DFT results

| Formula | Space group | System | Functional | Result | measured |
|---|---|---|---|---|---|
| cubic LaAlO3 | Pm-3m | +2% biaxial strain in the (001) plane | HSE06 hybrid DFT | calculated minimum vertical band gap 4.717 eV | unstrained LaAlO3 (R-3c): band gap = 5.6 eV (single crystal, optical measurement) |
| Hf2GeSiO8 | I-4 | - | DFT-LDA | calculated band-gap energy 4.43 eV | - |
| rutile GeO2 | P42/mnm | +2% uniaxial strain along [001] | DFT (PBE) | atomic volume 9.9 Å³/atom | unstrained GeO2 (P42/mnm): volume = 9.20 Å³/atom (diffraction) |
| CdNiCl4 | C2/m | -2.4% uniaxial strain along [010] | PBE0 | largest atomic spin magnetic moment 1.702 μB | - |
| MoSeTe | P6_3mc | at 4 GPa | rev-vdW-DF2 | minimum optical phonon frequency ω_min at the Γ point (imaginary modes negative) 37.20 1/cm | - |
| Al8P3As5 | Amm2 | - | DFT-LDA | atomic volume 21.4 Å³/atom | - |
| MgZn3O4 | P3m1 | -0.8% biaxial strain in the (0001) plane | r2SCAN meta-GGA | calculated minimum vertical band gap 1.666 eV | Mg0.25Zn0.75O (alloy, wurtzite, P63mc): band gap = 3.8 eV (film, 300 K, optical absorption) |
| frankdicksonite (barium difluoride) | - | - | DFT (PBE) | Poisson's ratio (Hill) 0.307; polycrystalline longitudinal elastic wave velocity v_l 4.256 km/s; v_t (polycrystal) 2.244 km/s; Θ_D (elastic) 272.7 K | Poisson's ratio = 0.309 (fluorite, 298 K, Hill average, pulse superposition), longitudinal speed of sound = 4.35 km/s (fluorite, polycrystal), transverse speed of sound = 2.284 km/s (fluorite, 298 K, Hill average, pulse superposition), Debye temperature = 278.7 K (fluorite, single crystal, 295 K, from elastic constants, from Hill average velocities, ultrasonic pulse) |
| AgAlO2 | Pna21 | +2.4% biaxial strain in the (010) plane, other dimensions held | DFT (PBEsol) | average nearest-neighbor distance 1.921 Å; minimum first-shell distance around Ag 2.336 Å; largest Ag–ligand distance in the first coordination shell 2.535 Å | - |
| tetragonal titanium dihydride | - | -0.8% biaxial strain in the (001) plane | r2SCAN meta-GGA | out-of-plane strain ε_⊥ for the (001) orientation 1.127 % | - |
| Pd5CdAs | P4/mmm | -0.75% uniaxial strain along [001] | DFT (PBE) | a-axis length 4.061 Å; c-axis length 7.034 Å; ρ 10.30 g/cm^3; average nearest-neighbor distance 2.613 Å; minimum first-shell distance around Pd 2.510 Å; largest Pd–ligand distance in the first coordination shell 2.879 Å | unstrained Pd5CdAs (P4/mmm): a = 3.976, c = 6.987 Å (powder XRD) |
| γ-TiCu | - | at 2 GPa | PET-OMAD-S (machine-learned potential) | atomic volume 13.6 Å³/atom | TiCu (P4/nmm) at ambient pressure: volume = 14.22 Å³/atom (diffraction) |